| Crystal | Symmetry | Functional | Remark | Result | expt. |
|---|---|---|---|---|---|
| orthorhombic (ClF₄)(BF₄) | Amm2 | HSE | - | theoretical smallest valence-to-conduction band separation at the same k-point 4.35 eV | - |
| triclinic Sn₇Te₂Cl₁₀ | P1 | HSE | - | theoretical smallest valence-to-conduction band separation at the same k-point 2.08 eV | - |
| triclinic Cu(SCN)₂ | P-1 | HSE | - | theoretical smallest valence-to-conduction band separation at the same k-point 2.24 eV | band gap 1.3 eV (triclinic chain structure, powder, diffuse reflectance) |
| tetragonal rubidium indium telluride (RbInTe₂) | I4/mcm | rev-vdW-DF2 | - | theoretical smallest valence-to-conduction band separation at the same k-point 1.21 eV | - |
| tetragonal ordered InSb₀.₅As₀.₅ | P-4m2 | HSE06+D3 | - | theoretical smallest valence-to-conduction band separation at the same k-point 0.32 eV; density 5.84 g/cm³; ΔE vs. competing phases 24 meV per atom | InSb0.5As0.5 (alloy, zinc blende, F-43m): band gap 0.11 eV (film, 5 K, magneto-infrared transmission) |
| infinite-layer SrFeO₂ | - | r2SCAN+U | - | theoretical smallest valence-to-conduction band separation at the same k-point 1.82 eV | - |
| triclinic TlPbLaSi₃O₉ | P-1 | HSE | - | theoretical smallest valence-to-conduction band separation at the same k-point 4.64 eV; theoretical band gap with SOC 4.18 eV | - |
| orthorhombic neodymium copper oxide (NdCuO₃) | Pnma | r2SCAN+U | 4f levels left out | theoretical smallest valence-to-conduction band separation at the same k-point 0.39 eV | - |
| CsHfO2F | P4/mmm | HSE | - | theoretical smallest valence-to-conduction band separation at the same k-point 4.82 eV; theoretical band gap with SOC 4.20 eV | - |
| monoclinic ScOF | P2₁/m | HSE | - | theoretical smallest valence-to-conduction band separation at the same k-point 6.43 eV | - |
| Cs6CdTl6Pb6 | R-3 | HSE | - | theoretical smallest valence-to-conduction band separation at the same k-point 0.84 eV; theoretical band gap with SOC 0.69 eV | - |
| orthorhombic magnesium tantalum oxide (MgTa₂O₄) | Pnnm | HSE | - | theoretical smallest valence-to-conduction band separation at the same k-point 2.55 eV; theoretical band gap with SOC 2.29 eV; density 9.66 g/cm³; ΔE vs. competing phases 39 meV per atom | - |
| Cs3Sc(BO3)2 | P21 | r²SCAN | - | theoretical smallest valence-to-conduction band separation at the same k-point 4.03 eV | - |
| cubic intermetallic TiRuRhAl | F-43m | r²SCAN | - | theoretical smallest valence-to-conduction band separation at the same k-point 0.11 eV | - |
| SiO2 | R-3c | HSE | - | theoretical smallest valence-to-conduction band separation at the same k-point 7.85 eV | SiO2 (P42/mnm): optical gap 8.75 eV (single crystal, 290 K, optical absorption threshold) |
| monoclinic NaCaSnBrCl₄ | Cm | HSE | - | theoretical smallest valence-to-conduction band separation at the same k-point 2.73 eV; theoretical band gap with SOC 2.64 eV | - |
| rhombohedral zinc indium selenide (ZnIn₂Se₃) | R3m | HSE | - | theoretical smallest valence-to-conduction band separation at the same k-point 1.21 eV; theoretical band gap with SOC 1.15 eV | - |
| tetragonal cadmium gold gallium telluride (Cd₂AuGaTe₄) | I-4 | HSE | - | theoretical smallest valence-to-conduction band separation at the same k-point 0.82 eV | - |
| orthorhombic MnSeO₄ | Cmcm | HSE | - | theoretical smallest valence-to-conduction band separation at the same k-point 4.18 eV; density 4.07 g/cm³; ΔE vs. competing phases 14 meV per atom | density 4.311 g/cm³ (α, NiSO4 type, X-ray density) |
| orthorhombic lithium silver scandium sulfide (LiAgSc₂S₄) | Imma | HSE | - | theoretical smallest valence-to-conduction band separation at the same k-point 2.57 eV | - |
| rhombohedral W₄Mo₃Te₆S₈ | R3 | r2SCAN+rVV10 | - | theoretical smallest valence-to-conduction band separation at the same k-point 1.20 eV | - |
| BaScHfSbS6 | Pc | HSEsol | - | theoretical smallest valence-to-conduction band separation at the same k-point 2.24 eV; density 4.74 g/cm³ | - |
| chalcopyrite BeCN2 | I-42d | HSEsol | - | theoretical smallest valence-to-conduction band separation at the same k-point 5.08 eV; density 3.42 g/cm³; ΔE vs. competing phases 64 meV per atom | - |
| tetragonal intermetallic SrCaHgSn | P4/nmm | HSE | - | theoretical smallest valence-to-conduction band separation at the same k-point 0.50 eV | - |